DFT results

crystal  space group  case  method  cell volume per atom [Å³ per atom]  experimental value
alpha-oxygen  -  at 4.5 GPa  rVV10  12.6  -
IrCu2  C2/m  -  DFT (LDA)  12.1  -
MgAl₂HfN₄  P2/m  -  DFT (r2SCAN)  9.7  -
α-antimony telluride  -  -0.8% uniaxial strain along [1-100]  MACE-MPA-0+D3(BJ) (machine-learned potential)  31.5  unstrained Sb2Te3 (R-3m): volume 31.97 Å³/atom (302 K, diffraction)
potassium nitrite  Amm2  -  HSEsol  15.6  KNO2 (Cm): volume 18.41 Å³/atom (diffraction)
Ir₃Ga₂Al  P4/mmm  -  hybrid DFT (HSE06)  13.6  -
MgTaIr2  P4/mmm  -  TPSS  15.7  -
LuCu₄In  F4̄3m  -  PET-OMat-S (machine-learned potential)  15.3  -
ordered Rb₂S₀.₅Te₀.₅  R3̄m  -  hybrid DFT (HSE06)  45.6  -
TaW₂B₆  R3̄m  -  PET-OMAD-S (machine-learned potential)  8.8  -
ordered Sn₀.₈Ge₀.₁Si₀.₁  I4̄  -  DFT (PBEsol)  31.9  -
Sc₆Bi₂PS₃  C2/m  -  PET-OMAD-S (machine-learned potential)  20.1  -
BaZn₂AlGe  Fmm2  -  HISS  22.0  -
Ag₂HgGeTe₂S₂  C2  -  hybrid DFT (HSE06)  27.4  -
Cu2ZnGeTe4  I-42m  -  DFT (r2SCAN)  27.2  -
SrRh₂Sn₂  I4/mmm  -  DFT (PBEsol)  22.1  -
ordered Zr₀.₅Ti₀.₅Se₁.₅S₁.₅  Pm  -  HSE06+D3(BJ)  19.9  -
ordered HgSi₀.₇₅Ge₀.₂₅Se  Cm  -  DFT (LDA)  21.6  -
RhCuAg₃  Cm  -  optB88-vdW  15.9  -
Hf₂CuSn  P4/mmm  -  SevenNet-l3i5 (machine-learned potential)  19.4  -
ordered Hg₀.₂Zn₀.₈S₀.₈Te₀.₂  R3m  -  hybrid DFT (HSE06)  22.8  -
Pb₄CdTe₅  R3̄m  -  DFT (LDA)  30.9  -
YPt4Ag  F-43m  -  optB88-vdW  18.1  -
SnPbCd₂SeTe₃  Pm  -  r2SCAN+rVV10  33.6  -